First-principles data

Within DFT (LDA), Be in P63/mmc (at p = 6 GPa) is found to have a density of states within about 0.2 eV of the Fermi energy of 0.049 states/eV per atom.

Within DFT-PBEsol, B2 ScMg in Pm-3m is found to have a cell volume per atom of 23 Å³/atom.

Mo2Ta in I4/mmm was studied in DFT-PBE, where its E_form equals -0.2 eV/atom.

fluorite-type SrCl2 in Fm-3m (under biaxial strain of +0.5% in the (110) plane) was studied in GW (G0W0@PBE), where its calculated minimum direct energy gap equals 8.085 eV. As measured, unstrained SrCl2 (Fm-3m) has a band gap of 7.5 eV (Cl K and L2).

Within PET-OMAD-S (machine-learned potential), Al6NbHf in Cmmm is found to have a Hill shear modulus of 86.14 GPa, a VRH Young's modulus of 205.5 GPa, a highest phonon frequency at q = 0 for the cell used in the calculation of 349.0 cm^-1, a ΔE_mix vs. I4/mmm HfAl3 and I4/mmm NbAl3 of 11.52 meV per atom, a Poisson's ratio from the Hill-averaged bulk and shear moduli of 0.193 and a longitudinal wave velocity of the polycrystalline aggregate of 6.404 km/s.

Within DFT-PBEsol, AlAgTe2 in I-42d is found to have an elastic stiffness c33 of 62.74 GPa, an elastic stiffness c44 of 23.70 GPa, a Poisson's ratio from the Hill-averaged bulk and shear moduli of 0.343, a longitudinal wave velocity of the polycrystalline aggregate of 3.686 km/s, a S-wave velocity of the polycrystalline material of 1.800 km/s and an elastic-constant Debye temperature T_D of 194.0 K.

Hg2CdCa3 in P-3m1 was studied in DFT (LDA), where its density of states within about 0.4 eV of the Fermi energy equals 0.595 states/eV per atom, its highest phonon frequency at q = 0 for the cell used in the calculation equals 181.1 cm^-1 and its ΔE_mix vs. Pm-3m CaHg and Pm-3m CaCd equals -1.396 meV per atom.

Within PET-MAD-S 1.6 (machine-learned potential), hcp Re (under biaxial strain of +3% in the (10-10) plane) is found to have a lowest zone-center optical phonon frequency (negative if imaginary) of 102.9 cm^-1.

Within DFT-PBEsol, HfO2 in P3221 is found to have a calculated minimum direct energy gap of 4.629 eV. Experiment gives HfO2 (monoclinic, P21/c) a smallest direct gap of 5.61 eV (powder, 300 K, diffuse reflectance).

GaInScN3 in P3m1 was studied in PET-OMat-S+D3(BJ) (machine-learned potential), where its elastic stiffness c44 equals 89.96 GPa, its Poisson's ratio from the Hill-averaged bulk and shear moduli equals 0.287, its longitudinal wave velocity of the polycrystalline aggregate equals 6.907 km/s, its S-wave velocity of the polycrystalline material equals 3.772 km/s and its elastic-constant Debye temperature T_D equals 560.4 K.

Within DFT-PBEsol, Li2NaSb in Fm-3m (at p = 7.5 GPa) is found to have a lowest zone-center optical phonon frequency (negative if imaginary) of 189.5 cm^-1, a mean phonon thermal conductivity κ_ph at a temperature of 300 K of 8.657 W m⁻¹ K⁻¹ and an isotropic average of the lattice thermal conductivity tensor at 300 K in the absence of isotopic disorder of 9.109 W m⁻¹ K⁻¹.

wurtzite AlN in P63mc (under biaxial strain of -2% in the (0001) plane) was studied in GW (G0W0@PBE), where its calculated minimum direct energy gap equals 6.146 eV. Measurements on unstrained AlN (wurtzite, P63mc) find a band gap of 6.2 eV (298 K).

RbICl2 in R-3m was studied in DFT-PBEsol, where its lowest zone-center optical phonon frequency (negative if imaginary) equals 28.12 cm^-1, its average electronic part of the relative permittivity equals 3.483, its mean long-wavelength refractive index equals 1.866 and its Δn (n_e − n_o) equals 0.496.

LaRu2Si2 in I4/mmm (on the lattice of LaNi2Si2) was studied in PW91, where its density of states within about 0.2 eV of the Fermi energy equals 0.469 states/eV per atom.

cubic BAs in F-43m (at p = 8 GPa) was studied in PET-OMat-S (machine-learned potential), where its cell volume per atom equals 13 Å³/atom. In experiments on BAs (F-43m) at ambient pressure, the volume is 13.63 Å³/atom (diffraction).

Within PBEsol+SOC, alpha-Li2O is found to have an electron band mass of 0.51 mₑ.

V3S2 in R32 was studied in DFT-PBEsol, where its E_form equals -0.6 eV/atom.

WVC in I-4m2 was studied in PET-MAD-S 1.6 (machine-learned potential), where its cell volume per atom equals 12 Å³/atom.

ordered ZnS0.5Te0.5 in P3m1 (at p = 1 GPa) was studied in DFT-PBEsol (remark: doubtful: the gap is so narrow that the bands may be inverted), where its harmonic mean of the directional hole effective masses equals 0.226 mₑ.

Mg2Pb in Fm-3m was studied in SCAN, where its density of states within about 0.2 eV of the Fermi energy equals 0.094 states/eV per atom.

Within DFT (LDA), γ-AlTi in P4/mmm is found to have a basal-plane ρλ of 7.861 10⁻¹⁶ Ω m² and a bulk resistivity × MFP, c direction of 10.57 10⁻¹⁶ Ω m².

AuLaGe in P63mc was studied in WC+SOC, where its calculated band-gap energy equals 0.0 eV.

Within DFT-r2SCAN, Nb2WCN2 in P-6m2 is found to have an E_form of -0.7 eV/atom.

MgZnSe2 in P-4m2 was studied in PBE0@PBE, where its calculated band-gap energy equals 3.5 eV.